Calculated properties

According to GGA-PBE, tetragonal Pb2Rb2H5Br (P4/mmm, No. 123) has a formation energy of -0.2 eV/atom.

According to r2SCAN+rVV10, rhombohedral HgAsSe2 (R-3m, No. 166) has a N(E) within ~0.2 eV of EF of 0.439 states/eV per atom and a Fermi velocity averaged over the Fermi surface of 7.662 10⁵ m/s.

As measured, ZnTe (F-43m) has a highest zone-centre phonon of 176.8 cm⁻¹ (inelastic neutron scattering at room temperature). At the r2SCAN+D4 level, ZnTe (zinc telluride) (remark: without LO-TO splitting) shows a highest phonon wavenumber at q = 0 (without LO–TO splitting) of 181 cm-1.

At the GGA-PBE level, orthorhombic BiAlAg6 (Pmm2, No. 25) (-0.75% strain applied along the [010] axis) shows a first-shell Al bond distance (max.) of 3.243 Å.